Calculated properties

At the GGA-PBEsol level, BaIr (R-3m, No. 166) (at 4 GPa) (remark: doubtful) shows a net magnetic moment of 0.00 μB per atom. At the GGA-PBEsol level, GaAl2As3 (C222, No. 21) (remark: doubtful) shows a mean electron effective mass of 0.11 electron masses. According to r2SCAN meta-GGA, Ba4SeS5 (Cm) has a computed smallest direct gap of 2.287 eV. According to GGA-PBEsol, CaVSb2 (R3m, No. 160) (remark: doubtful: it relaxed to a cell whose proportions differ from the given one's by over 8%) has a volume of 24.9 Å³ per atom. As measured, Bi2O2Se (I4/mmm) has a = 3.88, c = 12.16 Å (tetragonal layered). At the HSE06 hybrid DFT level, Bi2O2Se (I4/mmm) shows a lattice constant a of 3.875 Å, a lattice constant c of 12.25 Å, a density of 9.552 g/cm³, a mean distance to the nearest neighbour of 2.503 Å, a shortest distance from Se to its first shell of neighbours of 3.283 Å and a longest distance from Se to its first shell of neighbours of 3.875 Å. According to WC, Sn2AsTe (R-3m) has a density of states within about 0.2 eV of the Fermi level of 0.566 states/eV per atom. At the mBEEF level, IrRh4Al5 (P4/m) shows a computed band gap of 0.00 eV. At the LDA (VWN) level, Mg2PdAuAl (C2/c, No. 15) shows a computed band gap of 0.00 eV. At the GGA-PBEsol level, CaGaAsO (P63mc) shows a lowest optical phonon at the zone centre (negative if imaginary) of 55.04 cm⁻¹. At the GGA-PBEsol level, TaMn3Ge2C2 (P3m1, No. 156) shows an elastic constant C13 of 161.8 GPa, an elastic constant C33 of 303.1 GPa, an elastic constant C44 of 121.5 GPa, a largest spin moment on one atom of 1.727 μB, a Poisson's ratio (Hill average) of 0.302 and a longitudinal speed of sound in a polycrystal of 5.923 km/s. According to optB88-vdW, Pt2S2SeTe (Pm, No. 6) (+1.5% shear strain between [010] and [100]) has a computed band gap of 0.00 eV. According to PBEsol+U, K2Na2MgZn3P4 (Fmm2, No. 42) (+1% uniaxial strain along [100]) has a computed band gap of 1.08 eV.